First-principles data

Q: What does HSE06@PBE give for cubic magnesium arsenide Mg₃As₂ in Pn-3m?
A: The theoretical Eg^dir is 1.503 eV.
Measurements on Mg3As2 (cubic, Ia-3) find a band gap of 2.6 eV.

Task: estimate the HSE06@PBE result for monoclinic Sn₃GeSi₂N₈ in C2 (+1.6% uniaxial strain along [010]).
Answer: theoretical Eg^dir 2.233 eV

Q: What does DFT-PBE give for SnSiGeO6 in P1 (-1.5% biaxial strain in the (001) plane)?
A: The theoretical Eg^dir is 2.993 eV.

Task: estimate the DFT-HSE06 result for tausonite (SrTiO₃) (at 4.5 GPa).
Answer: theoretical Eg^dir 3.753 eV
Measurements on SrTiO3 (cubic perovskite, Pm-3m) at ambient pressure find a smallest direct gap of 3.77 eV (single crystal, 300 K, spectroscopic ellipsometry).

Q: What does DFT-HSE06 give for trigonal H₂CdO₂ in P-3m1?
A: The theoretical Eg^dir is 3.730 eV.

Q: What does GW (G₀W₀@PBEsol) give for monoclinic ruthenium iron sulfide RuFeS₄ in P2/m (+1% biaxial strain in the (010) plane)?
A: The theoretical Eg^dir is 1.027 eV.

Q: What does LAK give for InGaO3 in I4/mcm (at 9 GPa)?
A: The theoretical Eg^dir is 1.171 eV.
In the lab, InGaO3 (β-Ga2O3 type, C2/m) at ambient pressure shows a band gap of 3.3 eV (approximate).

Task: estimate the HSE06@PBE result for trigonal indium gallium aluminum phosphide In₃Ga₂AlP₆ in P3m1 (-1.2% biaxial strain in the (0001) plane).
Answer: theoretical Eg^dir 1.645 eV

Q: What does DFT (LDA) give for rhombohedral scandium gallium aluminum selenide Sc₂GaAlSe₆ in R3?
A: The theoretical Eg^dir is 1.169 eV.

Task: estimate the WC result for rhombohedral calcium bismuth tin oxide CaBi₂SnO₆ in R-3 (+1.5% biaxial strain in the (0001) plane, other dimensions held).
Answer: theoretical Eg^dir 2.906 eV

Q: What does DFT-PBEsol give for rhombohedral perovskite CsGeCl₃ (+1.5% uniaxial strain along [1-100])?
A: The theoretical Eg^dir is 2.007 eV.

Q: What does HSE06@PBE give for α-quartz SiO₂ in P3₂21 (+2.4% biaxial strain in the (0001) plane)?
A: The theoretical Eg^dir is 7.683 eV.
Experiment gives unstrained SiO2 (P42/mnm) an optical gap of 8.75 eV (single crystal, 290 K, optical absorption threshold).

Q: What does DFT-r2SCAN give for hexagonal AlBN₂ in P-6m2?
A: The theoretical Eg^dir is 2.900 eV.

Task: estimate the GW (G₀W₀@PBE) result for Sc2AlN3 in P-3m1.
Answer: theoretical Eg^dir 2.974 eV

Q: What does HSEsol give for rhombohedral barium aluminum zirconium oxide BaAl₂ZrO₆ in R32 (at 6 GPa)?
A: The theoretical Eg^dir is 4.536 eV.

Q: What does HSE06@PBE give for beta-Ge₃N₄ (-2% uniaxial strain along [0001])?
A: The theoretical Eg^dir is 3.334 eV.